Formula	Space group	System	lab value	Theory	Remark	Result
CoNiSi₂(100) slab	No. 31	4.8 Å film	-	DFT-PBE	-	mean distance to the closest neighbouring atom 2.244 Å; vertical distance between the film's topmost and bottommost nuclei 3.059 Å; minimum atomic pair distance r_min 2.226 Å
ZrTiN₂	No. 166	neutral missing nitrogen atom, 28-atom cell, from the pure elements	-	DFT-PBE	-	formation energy 2.71 eV
CdCl₂	No. 166	two-dimensional crystal, 3 layers	bulk CdCl2 (R-3m): band gap 6.4 eV (single crystal, near-normal-incidence reflectance)	rVV10	-	theoretical E_g (direct) 3.335 eV
B2 MgAg	Pm-3m	(110) surface, 7.0 Å film	-	DFT-PBEsol	-	surface energy σ 0.98 J/m^2
Sr₂TiSnO₆	No. 225	-	-	GW (G0W0 from PBE)	-	theoretical energy gap 4.84 eV
SnSiC₂(112̄0) slab	No. 156	8.4 Å film	-	DFT-PBE	-	E_vac − E_CBM 4.51 eV
ReSTe	No. 160	two-dimensional crystal, 1 layer	-	DFT-PBE	doubtful	work function 4.65 eV
ThPt₂	No. 227	neutral missing thorium atom, 24-atom cell	-	DFT (r2SCAN)	-	average displacement of first-nearest-neighbor atoms away from the defect site -0.099 Å; greatest distance moved by any host atom 0.617 Å
WMoSeTe₃	No. 156	niobium at the tungsten position, 1 in 4	-	rev-vdW-DF2	-	lattice parameter a 3.491 Å; lattice constant c 13.81 Å; average distance from the dopant site to its 6 nearest neighbors 2.782 Å; lattice volume change on a per-atom basis 0.713 %
TaTiAl8	P2/m	(110) surface, 10.2 Å film	-	DFT-PBE	-	surface energy σ 1.31 J/m^2
TiSiC₂	No. 186	-	-	DFT-PBE	-	theoretical E_g (direct) 1.226 eV
Ta2O5	C2/m	(001) surface, 10.3 Å film	-	DFT (LDA)	-	ionisation energy 6.57 eV